DFT results

Q: What does r²SCAN give for C15 NbCr2 (under uniaxial strain of +1.2% in the [110] direction)?
A: The volume is 14 Å³/atom.
When unstrained NbCr2 (Fd-3m) is measured, the volume is 14.13 Å³/atom (diffraction).

Task: estimate the PBEsol result for In4Al2P3Sb3 (P3m1).
Answer: volume 28 Å³/atom

Task: estimate the Stillinger-Weber (force field) result for HgZn4SSe4 (R3m) (+0.5% biaxial strain in the (10-10) plane).
Answer: volume 23 Å³/atom

Task: estimate the Stillinger-Weber (force field) result for Zn5S3Te2 (I-4m2).
Answer: volume 23 Å³/atom